Calculated properties

| Compound | Space group | System | measured | Functional | Remark | Result |
|---|---|---|---|---|---|---|
| W₆PtAl | Pm3̄ | - | - | RPBE | doubtful: it includes the strain energy of another functional's geometry | ΔE_f -0.04 eV atom⁻¹ |
| TaNb₃ | Pm3̄n | - | - | TPSS | doubtful | electronic density of states near the Fermi level (within about 0.2 eV) 1.264 states/eV per atom |
| Ti₂SnSiO₈ | Pmmm | at 4 GPa | - | r2SCAN | - | volume 10.1 Å³ per atom |
| B₃AlP₂As₂ | Cm | - | - | PBEsol | - | avg. NN distance at the B site (4 neighbors) 2.059 angstrom |
| AlB₇P₈ | P6̄m2 | at 4 GPa | - | GFN1-xTB (tight binding) | - | calculated band-gap energy 0.00 eV |
| zinc-blende InP | F-43m | -3% biaxial strain in the (001) plane | unstrained InP (zinc blende (B3), F-43m): highest zone-centre phonon = 306.9 cm⁻¹ (confocal micro-Raman) | RPBE | without LO-TO splitting | ω_max(Γ) 289 1/cm |
| Ge3Si5 | Amm2 | - | - | PBEsol | - | volume 20.9 Å³ per atom |
| In₂TeS | Fmmm | under biaxial strain of +1.6% in the (001) plane | - | r2SCAN | - | maximum first-shell Te–neighbour separation r_max 2.833 angstrom; lattice strain Δd/d_0 of the (001) planes -1.193 % |
| Ge₂SnSiO₈ | Immm | - | - | rigid-ion Morse (force field) | - | incompressibility 259 GPa |
| SnVGe₂ | P4̄m2 | - | - | MACE-MPA-0 (machine-learned potential) | without LO-TO splitting | ω_max(Γ) 259 1/cm |
| 19H-SiC | P3m1 | +3% uniaxial strain along [0001] | unstrained SiC (phase not stated): electron mass = 0.6 m_e (mean value) | PBEsol | - | conduction-band effective mass 0.41 m_e |
| BaAl₂SnO₆ | P4/mmm | at 1.5 GPa | - | PBE | doubtful | electronic density of states near the Fermi level (within about 0.2 eV) 0.150 states/eV per atom |
| HfGe | F-43m | - | - | CHGNet 0.3.0 (machine-learned potential) | - | volume 28.8 Å³ per atom |
| SnGe | P3m1 | under biaxial strain of -2% in the (0001) plane | - | PBEsol | - | volume 27.8 Å³ per atom |
| TiNb₂Si₆ | C222 | - | - | PET-OMAD-S (machine-learned potential) | - | Hill shear modulus 111.7 GPa; Young's modulus (Voigt–Reuss–Hill average) 269.4 GPa; ν_VRH 0.206; polycrystalline longitudinal sound velocity 7.602 km/s; v_t (polycrystal) 4.626 km/s; Debye temperature Θ_D from the average sound velocity 628.0 K |
| V5MoN6 | P-6m2 | - | - | PET-OMat-S (machine-learned potential) | without LO-TO splitting | ω_max(Γ) 663 1/cm |
| WMoSe₄ | - | two-dimensional (2D) nanosheet, -2.4% in-plane biaxial strain | - | PBE | - | VBM depth below vacuum 5.08 eV |
| Ca2TiPtO6 | C2/m | +1% biaxial strain in the (010) plane | - | PBEsol | - | calculated E_g^dir 1.134 eV |
| Ni3GaN | Pm-3m | on the lattice of Mn3GaN | - | LDA | - | electronic density of states near the Fermi level (within about 0.2 eV) 0.363 states/eV per atom; maximum site-projected spin moment 0.000 μ_B |
| Zr₄GeO₁₀ | R3̄m | - | - | SevenNet-l3i5 (machine-learned potential) | - | incompressibility 228 GPa |
| PdAu₃In | P3m1 | - | - | r2SCAN | - | electronic density of states near the Fermi level (within about 0.2 eV) 0.333 states/eV per atom |
| Sn₂SbNbO₆ | Amm2 | - | - | rev-vdW-DF2 | - | hole eff. mass (directional harmonic avg.) 0.604 m_e |
| SnSi₁₁ | P4̄m2 | under biaxial strain of +2% in the (001) plane | - | PBEsol | without LO-TO splitting | ω_max(Γ) 474 1/cm |
| HfZr₃N₄ | R3̄m | -2.25% axial strain along [0001] at fixed cross-section | - | PET-OMat-S (machine-learned potential) | - | strain energy E_s 7.200 meV per atom; longitudinal stress in uniaxial tension (+) or compression (−) -8.742 GPa |
| InGaSb₂ | P3m1 | - | - | LAK | - | volume 34.2 Å³ per atom |
| W₃MoO₁₂ | I4mm | uniaxially strained by -0.8% along [001] | - | r2SCAN | doubtful | hole eff. mass (directional harmonic avg.) 1.618 m_e |
| Al₄NPAs₂ | R3m | - | - | r2SCAN | - | volume 18.9 Å³ per atom |
| Ta₂B | I4/mcm | - | - | LAK | - | electronic density of states near the Fermi level (within about 0.2 eV) 0.410 states/eV per atom |
| PtNi₃Si₄ | R3 | at 12 GPa | - | LDA | - | volume 11.2 Å³ per atom |
| InAlO₃ | R32 | under biaxial strain of -1.2% in the (101̄0) plane | - | HSE06@PBE | - | calculated band-gap energy 4.00 eV |
| CuNiO4 | - | sheet | - | r2SCAN | - | electronic density of states near the Fermi level (within about 0.2 eV) 0.255 states/eV per atom; spin polarisation in the vicinity of the Fermi level 96.79 %; maximum site-projected spin moment 0.420 μ_B |
| SiGa | F4̄3m | - | - | SCAN | doubtful: it includes the strain energy of another functional's geometry | ΔE_f 0.37 eV atom⁻¹ |